HSE06 predicts that GaAl4As5 (R3m) (on the lattice of GaAl4P5) has a theoretical minimum direct band gap of 2.776 eV.

PBEsol predicts that In₂S₃ (indium sulfide) (I4₁/amd) (biaxial ε_∥ = -1.5%, (001) plane) has a theoretical minimum direct band gap of 1.160 eV. As measured, unstrained In2S3 (β, I41/amd) has a smallest direct gap of 2.03 eV (300 K, optical).

GFN1-xTB (tight binding) predicts that SnSi7C8 (Pm) (+0.75% biaxial strain in the (001) plane) has a theoretical minimum direct band gap of 2.193 eV.

PBEsol gives orthorhombic InS (Pnnm) (Pnnm before geometry optimization) a theoretical minimum direct band gap of 1.463 eV. In experiments on InS (Pnnm), the smallest direct gap is 2.44 eV (single crystal, 300 K, optical measurements).

WC gives ordered Ge₀.₅Sn₀.₅O₂ (P4̄m2) a theoretical minimum direct band gap of 0.865 eV.

B3LYP predicts that PbFCl-type SrFCl has a theoretical minimum direct band gap of 7.708 eV.

PBEsol gives InGaAlN₃ (indium gallium aluminum nitride) (P3m1) (under uniaxial strain of +2.4% in the [0001] direction, other dimensions fixed) a theoretical minimum direct band gap of 0.616 eV.

HSE06@PBE gives Al₄GaP₄Sb (Cm) (biaxial ε_∥ = -1.5%, (001) plane) a theoretical minimum direct band gap of 1.280 eV.